Simulation summary

IrNdSi$_{3}$ (I4mm) by SevenNet-0 (machine-learned potential) (remark: without LO-TO splitting) => maximum zone-center phonon frequency (no LO-TO splitting) 364 1/cm
Cl$_{6}$Cs$_{2}$IrTl (Fm$\bar{3}$m) by DFT (LDA) => V/N 27.7 Å³ per atom
rock salt scandium(III) nitride, uniaxial strain ε = +3% along [111] by DFT-r2SCAN (remark: without LO-TO splitting) => maximum zone-center phonon frequency (no LO-TO splitting) 283 1/cm; vs measured: ScN (Fm-3m): highest zone-centre phonon = 340.7 cm⁻¹ (film, spectroscopic ellipsometry)
AlScY$_{2}$ (P4/mmm) by PET-MAD-S 1.6 (machine-learned potential) (remark: doubtful: it relaxed to a cell whose proportions differ from the given one's by over 8%; without LO-TO splitting) => maximum zone-center phonon frequency (no LO-TO splitting) 238 1/cm
AlTa$_{2}$ (P6$_{3}$/mmc) by HSEsol+SOC => DOS within ~0.2 eV of E$_{F}$ 0.460 states/eV per atom
Sc2InYN4 (P2/m) by DFT-PBEsol => formation energy -1.40 eV atom⁻¹
ordered CsGeBr$_{0.5}$Cl$_{2.5}$ (Cm) by r²SCANh+SOC => calculated smallest direct gap 3.748 eV
Hg$_{5}$S$_{2}$Te$_{4}$Zn (P3m1) by DFT-HSE06 => calculated band gap E$_{g}$ 0.00 eV
Li$_{2}$PbSe$_{3}$ (Imm2) by DFT-r2SCAN => V/N 26.5 Å³ per atom
ClI$_{2}$KSn (P2$_{1}$/m) by r²SCAN+rVV10 => V/N 34.7 Å³ per atom
ordered Hg$_{0.5}$Zn$_{0.5}$BeSSe (Cmm2) by DFT-HSE06 => mean Be–neighbor distance (4 nearest neighbors) 2.217 Å
Ba$_{2}$BrCIN$_{2}$ (Cm), at 1.5 GPa by PBE0 => calculated smallest direct gap 5.826 eV
ordered Ga$_{0.75}$Al$_{0.25}$N (I$\bar{4}$2m), uniaxial strain ε = -3% along [001] by DFT-r2SCAN => average strain perpendicular to the loading direction 1.095 %
Mg$_{5}$Ni (P4/mmm) by DFT (LDA) => formation energy -0.04 eV atom⁻¹
S$_{5}$Sb$_{4}$ (P2$_{1}$) by r²SCAN+D3(BJ) => formation energy -0.25 eV atom⁻¹
BIn$_{4}$Sb$_{5}$ (Imm2) by PET-OMAD-S (machine-learned potential) => formation energy 0.11 eV atom⁻¹
BiSbSe$_{2}$Te (Cm) by PET-OMAD-S+D3(BJ) (machine-learned potential) => V/N 27.3 Å³ per atom
ordered Zn$_{0.5}$Cd$_{0.5}$S$_{0.25}$Se$_{0.5}$Te$_{0.25}$ (Cm) by DFT-PBEsol => m$_{e}$* 0.08 mₑ
ordered Mg$_{0.5}$Zn$_{0.5}$Se (Pna2$_{1}$) by DFT-PBEsol => static dielectric constant 8.6
ordered In$_{0.5}$Ga$_{0.5}$As (P4/nmm) by HISS => calculated band gap E$_{g}$ 0.00 eV; vs measured: In0.5Ga0.5As (alloy, F-43m): band gap = 0.81 eV
Hf$_{2}$PtTa$_{3}$ (R$\bar{3}$m) by DFT-HSE06 => V/N 19.2 Å³ per atom
CuGe$_{3}$NiO$_{8}$ (Cm), (100)-plane biaxial strain: -2.25% by HISS => highest spin moment of any atom 1.755 Bohr magnetons, strain energy 16.26 meV/atom, ⟨σ$_{∥}$⟩ (tension positive) -11.74 GPa
CRhV$_{2}$ (R$\bar{3}$m) by DFT-HSE06 => calculated band gap E$_{g}$ 0.00 eV
Bi$_{3}$S$_{3}$ScTe$_{3}$ (Pm) by r²SCAN+D3(BJ) (remark: doubtful) => m$_{e}$* 0.31 mₑ